Computed values

With PET-OMat-S (machine-learned potential), we obtain for In1 Sn2 [I4/mmm, tetragonal] (remark: doubtful: it relaxed to a cell whose proportions differ from the given one's by over 8%) a mean atomic volume of 28 Å3/atom. With PET-MAD-S 1.6 (machine-learned potential), we obtain for Al1 Mo1 N1 Ti1 [P6̄m2, hexagonal] a mean atomic volume of 13 Å3/atom. In the lab, unstrained GeO2 (P42/mnm) shows a volume of 9.26 Å³/atom (diffraction). Calculations on alpha-cristobalite GeO₂ [P4₁2₁2, tetragonal] (+2.25% uniaxial strain parallel to [100]) with r²SCAN-L yield a mean atomic volume of 15 Å3/atom. With HSEsol, we obtain for CdAlSiN3 [P21] (+3% biaxial strain in the (100) plane) a mean atomic volume of 12 Å3/atom. Calculations on F2 Ra2 Te1 [I4/mmm, tetragonal] with r²SCAN+rVV10 yield a mean atomic volume of 29 Å3/atom. With DFT (r2SCAN), we obtain for Cd2 Hg1 Mg1 Se4 [I4̄2m, tetragonal] (-2.4% (001) biaxial strain) a mean atomic volume of 28 Å3/atom. With PBEsol+D3, we obtain for F4 In1 K1 Tl2 [Pm, monoclinic] a mean atomic volume of 19 Å3/atom. Measurements on Sn2Ta2O7 (Fd-3m) find a volume of 13.04 Å³/atom (diffraction). Calculations on Sn2Ta2O7 [C2/m] with DFT (PBEsol) yield a mean atomic volume of 14 Å3/atom.